Calculated properties

Within r2SCAN, chalcopyrite BeSiAs2 (space group I-42d) is found to have a formation energy of -0.30 eV per atom. Neutral antisite cobalt on the vanadium sublattice (Co_V) in half-Heusler VCoSb (relative to the pure elements, supercell of 24 atoms) was studied in PBEsol (remark: doubtful), where its formation energy equals 0.50 eV. A (110) film of PdAsSe (about 9 Å thick) was studied in r2SCAN, where its work function equals 5.16 eV. Within PBEsol, neutral antisite aluminum on the yttrium sublattice (AlY) (site 2 of 2) in monoclinic Al1 N4 Sc2 Y1 (space group P2) (32-site supercell) is found to have a calculated widest gap near the Fermi level of 0.920 eV and a calculated gap between filled and empty levels of 0.920 eV. Within PET-OMat-S (machine-learned potential), a neutral Ge vacancy (3-fold site) in SnSi4C3Ge2 (space group P3m1) (30-atom cell, from the pure elements) is found to have a formation energy of -0.52 eV. Within revPBE, a neutral vacant lead site (VPb) (next to 3 Ge and 1 Si) in trigonal Ge2 Pb1 Si1 (space group P3m1) (32-site supercell) (remark: doubtful) is found to have a density of states within about 0.4 eV of the Fermi level of 0.266 states/eV per atom. The (110) surface of MnRhP4 (space group P2/m) (9.7 Å film) was studied in r2SCAN, where its density of states within about 0.2 eV of the Fermi level equals 0.311 states/eV per atom, its spin polarisation near the Fermi level equals -14.50 % and its largest spin moment on one atom equals 3.160 μB. Within LDA, orthorhombic Cl1 O1 Ti1 (space group Pmmn) (remark: doubtful: it includes the strain energy of another functional's geometry) is found to have a formation energy of -2.66 eV per atom. In experiments on it, the formation enthalpy is -180 kcal/mol, or -2.6 eV/atom (298 K). The (11-20) surface of trigonal Co1 Fe1 Ni1 (space group P3m1) (film thickness 6.1 Å) was studied in PBEsol, where its surface energy equals 2.68 J/m². Within PBE, monoclinic Al1 Ga1 In2 O6 (space group Pm) (remark: doubtful: it includes the strain energy of another functional's geometry) is found to have an energy of mixing from GaAl3O6 and GaIn3O6 in the Pm structure of 93.43 meV/atom. Neutral antisite arsenic on the phosphorus sublattice (AsP) in cubic As3 Ga4 P1 (space group P-43m) (relative to the pure elements, supercell of 32 atoms) was studied in PBE+D3 (remark: doubtful: it includes the strain energy of another functional's geometry), where its formation energy equals 0.17 eV. Within LDA, Sr6PbSnO2 (space group P4/mmm) is found to have a volume of 25.7 Å³ per atom. The (11-20) surface of rhombohedral Mg1 O2 Zn1 (space group R-3m) (film thickness 7.6 Å) was studied in PBE, where its electron affinity equals 4.16 eV. Within HSE06@PBE, a neutral H interstitial in MgO (space group Fm-3m) (32-atom cell) is found to have a calculated gap between filled and empty levels of 2.464 eV, a net spin moment of the cell of 1 μB and a largest spin moment on one atom of 0.191 μB. Within WC, triclinic Al5 Cu2 (space group P-1) is found to have a calculated band gap of 0.00 eV. Within HSE06@PBE, the (010) surface of orthorhombic Ca2 O4 Pb1 (space group Pbam) (film thickness 5.0 Å) is found to have a calculated band gap of 3.03 eV. Experimentally, Ca2 O4 Pb1 (Pbam) has an optical gap of 2.94 eV (from a Tauc plot, at an unstated temperature, by diffuse reflectance, on a powder). Within r2SCAN, Ga2AlAs2Sb (space group Imm2) is found to have a calculated widest gap near the Fermi level of 0.846 eV and a calculated gap between filled and empty levels of 0.846 eV. Within PBEsol, the (010) surface of orthorhombic Ge1 N2 Sn1 (space group Ima2) (film thickness 3.8 Å) is found to have a mean distance to the nearest neighbour of 1.881 Å, a distance between the film's outermost nuclei of 2.221 Å and a shortest distance between two atoms of 1.750 Å. A sheet of HfPtS4 (space group P2/m) (1 layer) was studied in optB88-vdW (remark: doubtful: the cell's symmetry or starting geometry may have kept it from a lower structure), where its ionization energy equals 6.30 eV. orthorhombic In1 Ni1 Pd1 Sb1 (space group Pmn21) was studied in r2SCAN, where its volume equals 18.2 Å³ per atom. Within bond-order (force field), cubic Cd4 Se3 Te1 (space group P-43m) is found to have a volume of 29.1 Å³ per atom. Within PBE, the (110) surface of tetragonal O2 Si1 (space group I-4) (film thickness 18.8 Å) is found to have a surface energy of 1.58 J/m². In the lab, O2 Si1 (phase not stated) shows a mean surface energy of 0.287 J/m² (surface free energy in vacuo). rhombohedral S1 Te1 Zn2 (space group R3m) was studied in PBEsol, where its calculated widest gap near the Fermi level equals 0.268 eV and its calculated gap between filled and empty levels equals 0.268 eV. Experimentally, ZnS0.5Te0.5 (alloy) has a band gap of 2.36 eV. The (110) surface of zinc-blende GaN (space group F-43m) (6.4 Å film) was studied in PBE0@PBE, where its calculated smallest direct gap equals 3.435 eV. In experiments on bulk GaN (zincblende, F-43m), the band gap is 3.3 eV (extrapolated to 0 K).